Simulation summary

formula, space group, system, functional, remark, result, experiment
La2ZnO4, I4/mmm, -, "a calculation of effective masses (r2SCAN on HSE06's structure, without spin-orbit coupling)", or more, maximum eigenvalue of the hole effective-mass tensor 50 m_e, -
K2PtTe, No. 63, -, "r2SCAN, of the electrons alone, at long wavelengths", -, optical anisotropy Δn 2.289; refr. index 3.172, -
Tl2TeO3, No. 31, -, DFT-r2SCAN, -, net magnetic moment μ 0.00 μB/atom, -
BaMgHg, No. 129, -, DFT-r2SCAN, -, mass density 6.16 g cm⁻³; energy relative to competing phases -1 meV per atom; cohesive energy of the solid 1.81 eV atom⁻¹; DOS at EF 0.74 per eV per atom, -
LiTi2Al5, No. 123, -, DFT-r2SCAN, -, maximum zone-center phonon frequency without the nonanalytic correction 461 cm^-1; lowest optical phonon frequency 202 cm^-1; root mean square phonon frequency ω_rms 294 cm^-1, -
CsBi2F7, No. 35, -, DD-RSH-CAM with spin-orbit coupling, -, calculated DD-RSH-CAM minimum direct gap minus fundamental gap 0.07 eV, -
Li2MgHgSb2, No. 122, -, DFT-r2SCAN, -, maximum eigenvalue of the hole effective-mass tensor 0.37 m_e; density of states effective mass of holes mdh 0.68 m_e; VB1–VB2 splitting at the VBM 0.04 eV; smallest separation ΔE_min to the next band for near-edge hole states 0.00 eV, -
Ti2TcB2, No. 65, -, DFT-r2SCAN, -, ΔHf -0.88 eV atom⁻¹, -
alpha-GaGeTe, -, temperature: 600, a constant relaxation time in r2SCAN with spin-orbit coupling, -, undoped Seebeck coefficient at 600 K -93 uV/K, -
Ti2OsC, No. 107, -, DFT-r2SCAN, -, net magnetic moment μ 0.00 μB/atom, -
Sc(N3)Cl2, No. 2, -, r2SCAN+rVV10, without LO-TO splitting, highest optical phonon frequency at Γ 2224 cm^-1, -
LaLuHg2, No. 123, -, DFT-PBE, -, net magnetic moment μ 0.00 μB/atom, -
ScRhSi, No. 62, -, r2SCAN+rVV10, -, bandwidth of hyperbolic dispersion 0.00 eV; chroma C* 5; L* 75; CIE a* -4; b* 3; minimum ħω_p over polarizations 2.16 eV, -
HfSeIBr, Pnma, -, r2SCAN+rVV10, -, DOS effective mass of electrons mde 4.051 m_e; minimum directional electron effective mass 0.29 m_e; electron effective mass in the heaviest direction 43.134 m_e; interband spacing to the next-higher band at the electron band edge 0.05 eV; density of states effective mass of holes mdh 1.513 m_e; lowest hole effective mass in any crystal direction 0.61 m_e, -
RbInS2, I4/mcm, -, r2SCAN+rVV10, -, volume per atom 26.8 Å3/atom, RbInS2 (C2/c): volume = 29.33 Å³/atom (diffraction)
LaCoC2, No. 38, -, DFT-PBEsol, -, lowest principal resistivity ρ_min at 300 K (phonon scattering only) 65.51 micro-ohm cm; maximum-to-minimum directional resistivity ratio 1.59; Ziman resistivity ρe-ph at T = 77 K 8.59 micro-ohm cm; temperature coefficient of the phonon-limited resistivity at 300 K 0.41 % per K; Drude transport lifetime τtr at T = 300 K 18.8 fs; PBEsol plasma energy 1.86 eV, -
K3AlBiAs, No. 26, -, DFT-r2SCAN, -, ΔHf -0.48 eV atom⁻¹, -
ThC, No. 225, -, "PET-OMat, quasi-harmonic to first order (on a structure that the potential relaxed and DFT didn't)", -, "orientationally averaged coefficient of linear thermal expansion α at 300 K from a machine-learned interatomic potential 9.8 ppm/°C; linear thermal expansivity α averaged over 300–1000 K with a machine-learned force field 10.2 ppm/°C; mean Grüneisen constant at 300 K using a machine-learned force field 1.94; αa(300 K) from a machine-learned interatomic potential 9.8 ppm/°C; b-axis CTE at 300 K (ML potential) 9.8 ppm/°C; αc (300 K, MLIP) 9.8 ppm/°C", "linear thermal expansion coefficient = 6.48 10⁻⁶/K (rock salt), linear thermal expansion coefficient = 6.53 10⁻⁶/K (295 to 1173 K, lattice parameter against temperature)"
InTeI, No. 160, -, r2SCAN+rVV10, -, mass density 5.19 g cm⁻³; energy relative to competing phases 21 meV per atom; cohesive energy of the solid 2.71 eV atom⁻¹, "InTeI (monoclinic, P21/c): density = 5.07 g/cm³ (experimental density, not X-ray)"
Ba2RhPdI, No. 187, -, r2SCAN+rVV10, -, volume per atom 32.3 Å3/atom, -
Na2TeI2Cl4, No. 12, -, DFT-HSE06, -, calculated bandgap energy 2.45 eV, -
CuGaSi2As4, No. 7, -, DFT-r2SCAN, -, ΔHf -0.20 eV atom⁻¹, -
CuNbO3, R3c, -, r2SCAN+rVV10, -, ΔHf -2.14 eV atom⁻¹, -
ZrNF, No. 166, -, DFT-r2SCAN, -, high-frequency relative permittivity 4.68, -